Calculated properties

Crystal	Space group	Case	Theory	Remark	Result	measured
trigonal YbZn2As2 (ytterbium zinc arsenide)	P-3m1	-	PET-OMat-S (machine-learned potential)	doubtful: it relaxed to a cell whose proportions differ from the given one's by over 8%	ΔHf -0.6 eV/atom	-
tetragonal intermetallic Au5Zn4Al	P4/mmm	-	PBEsol	doubtful	electronic density of states near the Fermi level (within about 0.4 eV) 0.223 states/eV per atom	-
dibismuth tritelluride	-	ultrathin sheet	HSE06	-	VBM depth below vacuum 5.7 eV	-
tetragonal Y2CoAl4Ge2 (yttrium cobalt aluminum germanide)	I4/mmm	(101) surface, 8.0 Å thick film	PBEsol	-	calculated band-gap energy 0.0 eV	-
tetragonal Hf2Ge (hafnium germanide)	I4/mcm	(101) surface, 10.2 Å thick film	SCAN	-	calculated band-gap energy 0.0 eV	bulk Hf2Ge (I4/mcm): band gap 0 eV (metallic, no gap)
LaYPd2	P4/mmm	neutral La vacancy, 32-atom cell	HSE06	-	electronic density of states near the Fermi level (within about 0.4 eV) 0.564 states/eV per atom	-
orthorhombic Cs2AgCl (cesium silver chloride)	Cmcm	(001) surface, 4.9 Å thick film	HISS	doubtful: it includes the strain energy of another functional's geometry	surface formation energy 0.2 J m⁻²	-
OsHCl6	C2/m	Tc substituting for Os, 1 in 4	HSE06	doubtful	calculated widest gap in the density of states around EF 0.979 eV	-